1. rhombohedral Sn2Se3 (R-3m), neutral v_Se center (3-fold site), 35 atoms per supercell: r2SCAN+D3(BJ) density of states within about 0.4 eV of the Fermi energy 0.332 states/eV per atom
2. tetragonal UCuPO (P4/nmm): r2SCAN meta-GGA density of states within about 0.2 eV of the Fermi energy 0.721 states/eV per atom, near-E_F spin polarization 95.58 %, highest spin moment of any atom 2.045 μ_B; vs lab value: ordered moment 2.42 μB (for U, 2 K, neutron powder diffraction)
3. cubic VGe(001) (P213), 4.8 Å thick film: r2SCAN meta-GGA surface energy γ 1.55 J/m2
4. TiS2I2 (P-1), sheet, 1 layer: rVV10 E_vac − E_CBM 5.16 eV
5. paraguanajuatite (Bi2Se3), Gd_Bi center, substituted fraction x = 1/14: HSE06+D3(BJ) computed largest gap near E_F 1.028 eV, computed highest occupied to lowest unoccupied eigenvalue gap 1.028 eV, total magnetic moment per cell 7 μ_B, highest spin moment of any atom 6.882 μ_B; vs lab value: undoped Bi2Se3 (rhombohedral, R-3m): band gap 0.3 eV (single crystal)
6. trigonal Zr2SnPtSe8 (P3m1), S_Se center (site 3 of 8), substituted fraction x = 1/32: r2SCAN+D3(BJ) computed largest gap near E_F 0.269 eV, computed highest occupied to lowest unoccupied eigenvalue gap 0.269 eV
7. Sr2Rh (Fm-3m), (111) surface, 8.3 Å film: GGA-PBEsol surface energy γ 0.48 J/m2
8. orthorhombic Ga3AlPSb3 (Pmm2), neutral Sb_Al center, 32 atoms per supercell: GGA-PBEsol mean outward displacement of first-shell atoms from the defect site 0.208 Å, maximum host-atom displacement 0.445 Å
9. monoclinic Sr3Cd2P4(010) (C2/m), 4.3 Å thick film: r2SCAN meta-GGA surface energy γ 0.80 J/m2
10. monoclinic AgSn2Sb3 (Cc), neutral Ag_Sn center (site 2 of 2), relative to the pure elements, supercell of 36 atoms: GGA-PBEsol defect formation energy 0.70 eV
11. rhombohedral In3GaTe2Se2 (R3m), neutral v_Te center (site 1 of 2), relative to the pure elements, supercell of 32 atoms: PBEsol+D3 (remark: doubtful: it includes the strain energy of another functional's geometry) defect formation energy 1.81 eV
12. tetragonal ScFeSi (I4/mmm): GGA-PBEsol (remark: without LO-TO splitting) highest Γ-point phonon frequency 411 cm-1
13. tetragonal YZnIn2 (P4/mmm): r2SCAN+SOC density of states within about 0.4 eV of the Fermi energy 0.337 states/eV per atom
14. LaNi2Zn5, thin (010)-oriented layer, thickness: approx. 7 Å, indexing: ordered cell, substitution: Cd for outermost Zn: SCAN+rVV10 (remark: doubtful) density of states within about 0.2 eV of the Fermi energy 0.572 states/eV per atom
15. CaHBr2 (P-1), Te substituting for Br (site 2 of 2), 1 in 16: DFT-LDA total magnetic moment per cell 1 μ_B, highest spin moment of any atom 0.761 μ_B
16. tetragonal LaPdAuGe2(100) (P4/nmm), 6.6 Å thick film: vdW-DF-cx density of states within about 0.2 eV of the Fermi energy 0.734 states/eV per atom
17. orthorhombic NbFeGe(010) (Pnma), 3.8 Å thick film: HSE12s computed band gap 0.00 eV
18. orthorhombic Sn3Ge7 (Imm2): GGA-PBEsol density of states within about 0.4 eV of the Fermi energy 0.106 states/eV per atom
19. HfZrAg (P4/mmm), (110) surface, 9.0 Å film: HSE06 hybrid DFT density of states within about 0.2 eV of the Fermi energy 0.955 states/eV per atom
20. monoclinic Ga3Al2N4P (Cm), Hg_Al center (site 1 of 2), substituted fraction x = 1/6: r2SCAN+D3(BJ)-ATM (remark: doubtful) total magnetic moment per cell 0.333 μ_B, highest spin moment of any atom 0.068 μ_B
21. monoclinic Sn3GeSi6 (Cm): LAK computed largest gap near E_F 0.349 eV, computed highest occupied to lowest unoccupied eigenvalue gap 0.349 eV
22. monoclinic SnGe2Si9 (Cm), In_Sn center, substituted fraction x = 1/4: GFN1-xTB (tight binding) computed highest occupied to lowest unoccupied eigenvalue gap 0.000 eV
23. cubic ZrIrCo4 (F-43m), neutral v_Ir center, relative to the pure elements, supercell of 24 atoms: GGA-PBEsol defect formation energy 2.87 eV
24. Ba2SnBi2 (Immm), (001) surface, 15.3 Å film: mBEEF E_vac − E_F 1.62 eV